DFT results

[PBE] chalcopyrite copper gallium diselenide: mean atomic volume = 22.7 Å^3/atom [measured: volume 21.76 Å³/atom (293 K, diffraction)]
[PET-OMat-S (machine-learned potential)] 4H-Ge (P63/mmc): mean atomic volume = 24.0 Å^3/atom [measured: Ge (Fd-3m): volume 22.64 Å³/atom (298 K, diffraction)]
[PET-MAD-S 1.6 (machine-learned potential)] CoNiSi4 (P4/mmm, No. 123): mean atomic volume = 12.6 Å^3/atom
[revPBE] InGaScAlO6 (Cm, No. 8): mean atomic volume = 12.5 Å^3/atom
[PET-OMat-S (machine-learned potential)] PtNi3 (C2/m, No. 12): mean atomic volume = 12.1 Å^3/atom
[PBE] ordered In0.2Al0.8P (Cm, No. 8): mean atomic volume = 21.9 Å^3/atom
[MS2] ordered Cs0.5K0.5 (P4/mmm, No. 123) (remark: doubtful: it relaxed to a cell whose proportions differ from the given one's by over 8%): mean atomic volume = 96.1 Å^3/atom
[LDA] ZrSn3S8 (P-3m1): mean atomic volume = 21.4 Å^3/atom
[PBEsol] Ge2Bi2SeSTe3 (Cm): mean atomic volume = 28.9 Å^3/atom
[PET-OMAD-S (machine-learned potential)] ordered Ge0.25Sn0.375Si0.375 (R3m, No. 160): mean atomic volume = 25.8 Å^3/atom
[PBEsol] ordered Ga0.25Al0.75As0.5P0.5 (Pm, No. 6): mean atomic volume = 21.6 Å^3/atom
[PET-MAD-S 1.6 (machine-learned potential)] distrontium cuprate (Immm, No. 71): mean atomic volume = 14.5 Å^3/atom [measured: volume 14.54 Å³/atom (diffraction)]
[PET-OMat-S (machine-learned potential)] CrGe2Se3 (Immm, No. 71): mean atomic volume = 21.6 Å^3/atom
[PBEsol] Sn2Si3CGe4 (Cm, No. 8): mean atomic volume = 20.9 Å^3/atom
[rev-vdW-DF2] ordered W0.5Mo0.5Te2 (C2/m, No. 12): mean atomic volume = 25.4 Å^3/atom
[r²SCAN+D3(BJ)] Sc2GaN3 (Immm, No. 71): mean atomic volume = 10.7 Å^3/atom
[r²SCAN+D3(BJ)] ReWMo2P4I4 (Pm, No. 6): mean atomic volume = 22.4 Å^3/atom
[PBE] MnFeNi6 (P4/mmm): mean atomic volume = 11.3 Å^3/atom
[SevenNet-l3i5+D3(BJ) (machine-learned potential)] lanthanum oxyiodide (P4/nmm, No. 129): mean atomic volume = 26.1 Å^3/atom [measured: volume 26.12 Å³/atom (diffraction)]
[rev-vdW-DF2] boron antimonide (Fmm2, No. 42): mean atomic volume = 23.6 Å^3/atom
[MACE-MPA-0 (machine-learned potential)] Mn2CoNi (P4/mmm, No. 123): mean atomic volume = 12.3 Å^3/atom
[PET-OMAD-S (machine-learned potential)] SrCu2Sb2 (P4/nmm, No. 129): mean atomic volume = 21.7 Å^3/atom
[PBE] NbWSi4 (C2/m, No. 12): mean atomic volume = 14.2 Å^3/atom
[PBE+D3(BJ)] WSSe (P-6m2, No. 187): mean atomic volume = 18.6 Å^3/atom
[LDA] ordered Hg0.5Zn0.5Se (R3m, No. 160): mean atomic volume = 24.6 Å^3/atom
[PBEsol] ordered Zn0.125Cd0.875S0.25Se0.25Te0.5 (Pm, No. 6): mean atomic volume = 29.4 Å^3/atom
[PET-MAD-S 1.6 (machine-learned potential)] ordered Hf0.5Ti0.5Si2 (C2/m, No. 12): mean atomic volume = 15.2 Å^3/atom
[PBEsol] baddeleyite titanium dioxide: mean atomic volume = 9.6 Å^3/atom [measured: volume 8.68 Å³/atom (diffraction)]
[PBE] WTiO4 (P2/c, No. 13): mean atomic volume = 10.9 Å^3/atom
[PBE] RhCo2Pt3 (P4/mmm, No. 123): mean atomic volume = 14.0 Å^3/atom
[PBEsol] Al3InGa2P3As3 (Cm, No. 8): mean atomic volume = 22.3 Å^3/atom
[PBE] AgAu (P6_3/mmc, No. 194): mean atomic volume = 17.9 Å^3/atom